We ran DFT (r2SCAN) on ZrRuNiZn (space group F-43m) and found that its formation energy is -0.39 eV per atom.
We ran DFT-PBEsol on BaSrMo2O8 (space group I-4m2) and found that its static dielectric constant is 7.7. In experiments on BaSrMo2O8 (alloy, I41/a), the static permittivity is 10.58 (95% dense, 295 K, dielectric measurement at 5 MHz).
When B2 LiPd is calculated with TPSS, the volume is 13.0 Å³ per atom. Measurements on it find a volume of 13.31 Å³/atom (diffraction).
When Hf2PtSe3Te3 (space group Cm) is calculated with rVV10, the bulk modulus is 31 GPa.
We ran MEAM (force field) on Mn (space group R-3m) (at 5 gigapascals) and found that its volume is 12.1 Å³ per atom. Measurements on Mn (I-43m) at ambient pressure find a volume of 12.21 Å³/atom (298 K, diffraction).
We ran DFT (r2SCAN) on ordered K1.5Li1.5P (space group R-3m) and found that its static dielectric constant is 14.3.
When AgInGa4S4Se4 (space group P-42m) is calculated with PET-OMat-S (machine-learned potential), the elastic Debye temperature is 207.6 K.
When TiHf2S4Se2 (space group P-3m1) is calculated with r²SCAN+rVV10, the formation energy is -1.64 eV per atom.